Calculated properties

Q: What does r2SCAN+D3(BJ) give for C12H12Cl4AuN2 [P-1] (pressure: 2 GPa)?
A: The average DOS within approximately ±0.4 eV of the Fermi level is 0.103 states/eV per atom.

Q: What does r2SCAN give for Y2Pt5Si2 [P4/mmm]?
A: The lowest optical phonon frequency at Γ (imaginary shown as negative) is 70.62 cm⁻¹.

Q: What does MACE-MPA-0 (machine-learned potential) give for EuMg5 [C2/m] (remark: doubtful: it relaxed to a cell whose proportions differ from the given one's by over 8%)?
A: The lowest optical phonon frequency at Γ (imaginary shown as negative) is 60.20 cm⁻¹.

Task: estimate the HSE06 result for ScPd5Sb [P4/mmm].
Answer: ΔE_f -0.90 eV/atom

Task: estimate the GW (G0W0 from r2SCAN) result for Rb2PdH6 [Fm-3m] ((001) plane strained biaxially by -0.5%).
Answer: theoretical minimum vertical band gap 6.164 eV

Q: What does HSE06+BSE give for C4H12F4O2S2Ge2 [P-1] (pressure: 4.5 GPa)?
A: The lowest direct exciton binding energy is 1.061 eV, the excitation energy of the lowest-lying bright excitonic state is 4.413 eV and the n at 589 nm including e–h interaction is 1.940.

Task: estimate the r2SCAN result for Mg2SnS4 [P-3m1].
Answer: theoretical minimum vertical band gap 2.241 eV
Experimentally, Mg2SnS4 (orthorhombic, Pnma) has a band gap of 2.05 eV (approximate).

Task: estimate the r2SCAN result for Ti2SnN [P63/mmc].
Answer: cell parameter a 3.157 Å, lattice parameter c 13.43 Å, mass density 6.542 g cm⁻³ and mean nearest-neighbour (NN) spacing 2.315 Å

Q: What does PBEsol give for Ba2TbSbO6 [Fm-3m]?
A: The magnetic moment per atom is 0.60 μ_B/atom.

Task: estimate the r2SCAN result for TaW5 [C2/m].
Answer: ΔE_f -0.07 eV/atom

Q: What does HSE06 give for indium(I) bromide [Fm-3m]?
A: The volume is 37.6 A^3/atom.
In the lab, InBr (Cmcm) shows a volume of 32.67 Å³/atom (diffraction).

Task: estimate the SOGGA result for In2Al4As5Sb [P3m1].
Answer: ΔE_f -0.19 eV/atom

Task: estimate the EV93 result for PtCo2CuRuAl5 [Cm] (-1.5% uniaxial deformation along [010]).
Answer: average DOS within approximately ±0.2 eV of the Fermi level 0.580 states/eV per atom

Task: estimate the r2SCAN result for LiCu2F6 [P321] (remark: doubtful: two programs disagree under PBEsol).
Answer: volume 10.3 A^3/atom

Q: What does PET-MAD-S 1.6 (machine-learned potential) give for Cd4SeSPo2 [Aem2]?
A: The ΔE_f is -0.56 eV/atom.

Q: What does PBEsol give for CdHgZn2Te4 [Amm2] (Cm order with 46% unlike pairs)?
A: The ΔE_f is -0.31 eV/atom.

Task: estimate the PBEsol result for Pd2AgSb [P4/mmm].
Answer: volume 16.7 A^3/atom

Task: estimate the SevenNet-0 (machine-learned potential) result for MnAu5Ag2 [I4/mmm].
Answer: modulus of rigidity (Hill average) 5.19 GPa, polycrystalline Young's modulus (Hill) 15.31 GPa, second-order elastic constant C11 115.5 GPa, second-order elastic constant C12 97.86 GPa, second-order elastic constant C13 105.6 GPa and second-order elastic constant C33 131.2 GPa

Task: estimate the HSE12s result for cadmium zirconate [R-3].
Answer: theoretical band gap E_g 5.05 eV

Q: What does HSE06 give for strontium molybdate(IV) [Imma] (-0.75% uniaxial deformation along [001]) (remark: doubtful)?
A: The average DOS within approximately ±0.2 eV of the Fermi level is 0.341 states/eV per atom.

Task: estimate the MACE-MPA-0 (machine-learned potential) result for Pb2BiTaO6 [C2/m] (-3% biaxial strain in (100), no Poisson relaxation).
Answer: strain energy 27.49 meV/atom and average in-plane stress (tensile positive) -10.36 GPa

Q: What does BLYP give for eta2-AlCu (+2.25% biaxial strain in (001), no Poisson relaxation)?
A: The average DOS within approximately ±0.2 eV of the Fermi level is 0.229 states/eV per atom, the strain energy is 10.57 meV/atom and the average in-plane stress (tensile positive) is 4.803 GPa.

Q: What does HSE06 give for Na2BePbP2 [P3m1]?
A: The theoretical minimum vertical band gap is 1.201 eV and the harmonic average of the effective mass of holes over crystal directions is 0.271 m0.

Task: estimate the PET-OMat-S (machine-learned potential) result for AgNaVF6 [F-43m].
Answer: lowest optical phonon frequency at Γ (imaginary shown as negative) -112.6 cm⁻¹

Q: What does HSE06 give for Cd4Mg3ZnS2Te6 [Cm]?
A: The theoretical band gap E_g is 1.79 eV.

Task: estimate the r2SCAN result for Ta4Nb3 [P6/mmm] (constrained to the Ta4V3 lattice).
Answer: second-order elastic constant C33 504.1 GPa, second-order elastic constant C44 56.51 GPa, isotropic Poisson ratio (VRH) 0.373, v_L (polycrystal) 5.314 km s⁻¹, v_t (polycrystal) 2.389 km s⁻¹ and θ_D^el 317.2 K

Q: What does LDA give for zinc metagermanate [R32]?
A: The theoretical band gap E_g is 1.61 eV.

Q: What does PBEsol give for CeRuBiO [P4/nmm] (remark: without LO-TO splitting)?
A: The maximum zone-center phonon frequency (no LO-TO splitting) is 333 cm⁻¹.

Task: estimate the HSE06 result for Hf2FeCo3 [P63/mmc].
Answer: average DOS within approximately ±0.4 eV of the Fermi level 0.458 states/eV per atom, DOS spin polarization near E_F 9.14 % and highest spin moment of any atom 3.117 Bohr magnetons

Q: What does PBEsol give for Hg8S3O2SeTe2 [Pmm2] (on the lattice of Cd8S3O2SeTe2)?
A: The mean nearest-neighbour (NN) spacing is 2.423 Å and the average distance from the Hg site to the atoms in its nearest-neighbour shell is 2.467 Å.

Task: estimate the HSE06+BSE result for BiF3 [P63/mmc].
Answer: median photon energy of the optical transitions 7.026 eV

Q: What does r2SCAN give for BaCuMnTe3 [P21/m] (on the lattice of BaCuMnSe3) (remark: doubtful: the run may have ended in a false, metastable or unconverged electronic or spin state)?
A: The magnetic moment per atom is 0.65 μ_B/atom.